formula; symmetry; case; theory; remark; result; expt.
CsRbCd2SbAs; Amm2, orthorhombic; -; PBEsol; -; formation enthalpy -0.40 eV per atom; -
SrMg5P4; P-3m1; -; HSE03; -; theoretical electronic band gap 1.70 eV; -
RaPdCl6; R-3m, rhombohedral; -; BEEF-vdW; doubtful; conduction-band effective mass 0.64 m0; -
PtPd3Fe4; I4/mmm, tetragonal; spin polarization neglected; WC; -; DOS within ~0.4 eV of EF 2.107 states/eV per atom; -
ZrPt2S3Se3; P3m1; -; rVV10; -; formation enthalpy -0.71 eV per atom; -
magnesium indium selenide (MgIn2Se4); I422, tetragonal; at 4 GPa; r2SCAN; -; volume 24.2 Å³/atom; -
zinc-blende indium antimonide; F-43m, cubic; -1.6% isotropic strain within the (110) plane; LDA; -; theoretical electronic band gap 0.00 eV; unstrained InSb (zinc blende, F-43m): band gap 0.23 eV (literature experimental data extrapolated to 0 K)
HfSn4S4Se6; P3m1; +2% biaxial strain in the (0001) plane; LDA; -; volume 23.6 Å³/atom; -
YNaO2; P63/mmc; -; LDA; -; volume 16.3 Å³/atom; YNaO2 (C2/c): volume 13.62 Å³/atom (diffraction)
Cs4Ta3NbO12; Im-3m, cubic; -; SevenNet-0 (machine-learned potential); without LO-TO splitting; maximum zone-center phonon frequency (no LO-TO splitting) 754 cm^-1; -
MnFeGe; P63/mmc, hexagonal; at 3 GPa; PBEsol+SOC; -; net magnetic moment μ 0.89 μ_B/atom; -
Al2TaNbO8; Pnc2; at 12 GPa; PBEsol; -; theoretical electronic band gap 3.12 eV; -
TiWO5; C2/c, monoclinic; -; SevenNet-0 (machine-learned potential); -; incompressibility 51 GPa; -
germanium selenide (GeSe); Pmma, orthorhombic; -; r2SCAN+D3(BJ); -; "density 4.372 g/cc; average nearest-neighbor distance 2.373 Å; lattice parameter along the a axis 4.168 Å; cell parameter along the b axis 3.588 Å; c 7.701 Å; average of the 2 shortest interatomic distances from the Se site 2.373 Å"; GeSe (orthorhombic, Pnma): density 5.52 g/cm³
BaHSeI; P63mc; -; LAK; -; theoretical direct band gap 3.741 eV; -
Sn2ZrS4Te2; P-3m1, trigonal; -0.75% [11-20] uniaxial strain; HSE06; -; theoretical electronic band gap 0.00 eV; -
Sc4Li3Zn; P4/mmm; on the lattice of Sc4Pd3Zn; MACE-MPA-0 (machine-learned potential); -; "polycrystalline shear modulus in the Voigt-Reuss-Hill approximation 20.10 GPa; aggregate Young's modulus Y (VRH) 54.23 GPa; stiffness matrix element C11 69.61 GPa; stiffness matrix element C12 55.70 GPa; stiffness matrix element C13 52.40 GPa; stiffness matrix element C33 79.52 GPa"; -
LaZrAgN; Cmcm, orthorhombic; +1% isotropic strain within the (100) plane; PET-MAD-S 1.6 (machine-learned potential); -; volume 20.1 Å³/atom; -
PbCrS2; P4/nmm, tetragonal; -; LDA; -; formation enthalpy -0.41 eV per atom; -
Ti3Ni2Zn; P4/mmm; +0.75% shear strain between [001] and [110]; PET-OMat-S (machine-learned potential); -; "strain energy 0.141 meV per atom; stress in shear 0.413 GPa"; -
Np2Rh2Al; P4/mbm, tetragonal; -; PBEsol; -; net magnetic moment μ 1.35 μ_B/atom; -
TiCoGe; Pnma, orthorhombic; -; SevenNet-l3i5 (machine-learned potential); -; formation enthalpy -0.68 eV per atom; -
BeHgZnCdS4; Cm, monoclinic; -; PET-OMAD-S (machine-learned potential); -; "polycrystalline shear modulus in the Voigt-Reuss-Hill approximation 27.06 GPa; aggregate Young's modulus Y (VRH) 71.87 GPa; Poisson's ratio (Voigt–Reuss–Hill average) 0.328; longitudinal acoustic velocity (polycrystalline average) 4.479 km s⁻¹; shear sound speed (polycrystalline) 2.267 km s⁻¹; Debye temperature ΘD from the average sound velocity 277.2 K"; -
MnNi5Cu2; I4/mmm, tetragonal; -; PBEsol; -; net magnetic moment μ 0.65 μ_B/atom; -